Compound  Space group  Theory  Result  expt.
Ge₂H₃ICl₂  P1  rev-vdW-DF2  density 3.13 g/cm³  -
Ba3MgON2  P4/mmm  DFT-r2SCAN  ΔHf -1.14 eV atom⁻¹  -
Al₂Si₃O₁₀H₂  P1  DFT-HSE06  computed minimum direct band gap 7.35 eV  -
ordered Na₀.₈₇₅Li₀.₁₂₅  Pm-3  DFT-r2SCAN  magnetization M 0.00 μB per atom  -
tetraarsenic triselenide  Pnma  r2SCAN+D4  magnetization M 0.00 μB per atom  -
KFeBr3  Pnma  r2SCAN+U+rVV10  average volume per atom 27.2 Å³ per atom  -
ZrAg₆F₁₄  C2/m  DFT-r2SCAN  average volume per atom 15.8 Å³ per atom  -
potassium pentafluoroaluminate  P4/mmm  r2SCAN+rVV10  density 2.66 g/cm³; energy above the lowest-energy combination of other phases 22 meV/atom; cohesive energy 4.81 eV atom⁻¹  K2AlF5 (K2AlF5-3, orthorhombic Pbcn): density 2.97 g/cm³ (single crystal, 293 K, X-ray density, single-crystal X-ray diffraction)
CaMn2TeCl4  P-3m1  r2SCAN with spin-orbit coupling in second variation  r2SCAN m_orb at the site with the largest local moment 0.009 Bohr magnetons  -
ordered CsMg₀.₅Hg₀.₅F₃  P6₃/mmc  HSEsol  ΔHf -2.74 eV atom⁻¹  -
Nb₃Ba₂CsO₁₀  P4/mmm  DFT-r2SCAN  ΔHf -3.05 eV atom⁻¹  -
potassium tetrathiovanadate  Cmc2₁  DFT-HSE06  computed bandgap 2.54 eV  -
Ta2Co2NiSi  C2/m  DFT-r2SCAN  B0 248 GPa  -
metamunirite (sodium metavanadate)  -  DFT-HSE06  computed minimum direct band gap 4.75 eV  NaVO3 (C2/c): band gap 3.1 eV (powder, 295 K, diffuse reflectance)
Fe5Co8Ge3  Pm-3m  DFT-r2SCAN  largest atomic magnetic moment 3.19 Bohr magnetons; volume magnetization μ0M 1.75 T; magnitude of the spin polarization at the Fermi level 64 %; energy advantage of parallel spin alignment over the best alternative arrangement 124 meV per magnetic atom  -
cubic perovskite YbCsF₃  -  the Hubbard-I limit (on PBEsol, with multiplets scaled to measurement)  f-ion valence in the Hubbard-I approximation 2  -